DFT results

La2Fe2P2N (C2/m), (110) surface, 10.4 Å film by PBEsol → surface energy per unit area 1.55 J m-2
Ga5AlN5As (P3m1), Zn substituting for Ga (site 1 of 5), 1 in 20 by PBEsol+D3(BJ) (remark: doubtful: it includes the strain energy of another functional's geometry) → substitutional energy 0.55 eV
Ag₂GeS₂Te (Imm2), (100) facet, 6.2 Å thick layer by HSE06 → IP 5.80 eV
LaTiMnB₂ (F222) by MACE-MPA-0 (machine-learned potential) → excess enthalpy over a mechanical mixture of I4/mmm LaMn₂B₂ and I4/mmm LaTi₂B₂ 33.91 meV/atom
γ-molybdenum monocarbide, nickel at the molybdenum position, 1 out of 18 by r2SCAN+rVV10 → DOS within ~0.4 eV of E_F 0.287 states/eV per atom
MnBeTe₂ (Cm) by PBEsol (remark: not the ground state) → V/N 25.9 Å³/atom
HfFe₂Ge (Fm3̄m), neutral hafnium vacancy, supercell size: 32 atoms, reference: pure elements by PET-OMat-S (machine-learned potential) → formation energy 3.46 eV
RbNaO (P4/nmm) by r2SCAN → V/N 17.8 Å³/atom
tantalum(IV) sulfide (R3̄m) by LDA → DOS within ~0.4 eV of E_F 0.461 states/eV per atom
NdCoGe₂ (Cmcm), (001) facet, 4.1 Å thick layer by PBEsol → net spin moment 0.84 μB per atom
chromium sulfide chloride (P3m1), nanosheet, 3 monolayers by r2SCAN+rVV10 (remark: doubtful) → electron affinity χ 6.38 eV
Co₂AgCu (P3m1) by SevenNet-l3i5 (machine-learned potential) → ΔE_f 0.18 eV atom⁻¹
arsenic (Imma) by HSE06+D3(BJ) → DOS within ~0.4 eV of E_F 0.069 states/eV per atom
Ga₂NP (R3m), aluminum at the gallium position (next to 4 N), 1 out of 16 by SevenNet-l3i5 (machine-learned potential) → substitutional energy -1.62 eV
LiCrS₂ (C2/m), neutral lithium vacancy, simulation box of 32 atoms by HSE06 → computed energy gap between occupied and unoccupied states 0.000 eV
Cd4Zn4S7Se (P3m1), Ga substituting for Zn (site 3 of 4), 1 in 12 by PBEsol → substitutional energy 1.23 eV
V2FeNiSn2 (I-42d), neutral Sn-on-V antisite, 24-atom cell by r2SCAN (remark: doubtful) → total spin moment m_s of the cell 0.398 μ_B, highest spin moment of any atom 1.668 μ_B
Rb2H2Te (C2/c) by PET-OMAD-S (machine-learned potential) → ΔE_f -0.59 eV atom⁻¹
In₂Ga₃P₄As (Cm) by HSE06 → computed largest energy gap near the Fermi level 1.092 eV, computed energy gap between occupied and unoccupied states 1.092 eV
α-copper gallium oxide, manganese at the copper position, doped with 14.3% manganese by PBEsol → computed largest energy gap near the Fermi level 0.207 eV, computed energy gap between occupied and unoccupied states 0.000 eV [lab value: undoped CuGaO2 (R-3m): band gap = 2.55 eV (powder, optical absorption)]
BiGaSe₃ (P2₁/m), (010) facet, 11.7 Å thick layer by SOGGA → computed bandgap energy 1.30 eV
Y6PdBi2 (P-62m), (10-10) surface, 7.2 Å film by r2SCAN+D3(BJ)-ATM → E_vac − E_F 3.12 eV
molybdenum phosphide (P3m1), bromine at the phosphorus position, 1 out of 18 by r2SCAN+D3(BJ)-ATM → substitutional energy 3.72 eV
ZrTi₅C₆ (P4/mmm), nitrogen at the carbon position (site 3 of 4), 1 out of 24 by r2SCAN → lattice constant a 3.116 Å, c-axis lattice parameter 13.18 Å, average of the 6 shortest interatomic distances from the doping site 2.242 Å, per-atom volume change ΔV/V_0 -0.282 %